DFT results

formula  symmetry  system  method  result  measured
Al2GeSiO7  #8  -  optB88-vdW  calculated direct band gap 3.905 eV  -
In2GaAlO6  #146  -  DFT (LDA)  calculated band gap Eg 1.9 eV  -
PtCo3GeSi3  Pm  -  DFT-PBEsol  avg. NN distance at the Co site (10 neighbors) 2.517 Å  -
magnesium germanium nitride  #160  (0001)-plane biaxial strain: -0.75%  DFT-r2SCAN  calculated direct band gap 0.697 eV  MgGeN2 (Pna21): band gap = 4.28 eV (film, optical transmittance)
NbMo2Se4  #12  uniaxial [001] strain of +3%  SevenNet-l3i5 (machine-learned potential)  average volume per atom 20 Å³ per atom  -
Sr2MgB2O6  C2/m  -  DFT-PBE  calculated direct band gap 4.812 eV  optical gap = 7.21 eV (single crystal, UV cut-off edge in transmission)
WCo7  #25  -  MACE-MPA-0 (machine-learned potential)  isotropic shear modulus μ (Hill approximation) 90.77 GPa; E_Hill 239.1 GPa; Hill-averaged Poisson ratio 0.317; polycrystalline longitudinal elastic wave velocity vl 5.582 km/s; transverse acoustic velocity vT in polycrystalline form 2.890 km/s; ΘD (elastic) 428.1 K  -
Sr2HfZrO6  #14  +2.4% equibiaxial strain in (001), other strain components zero  DFT (LDA)  calculated direct band gap 3.502 eV  -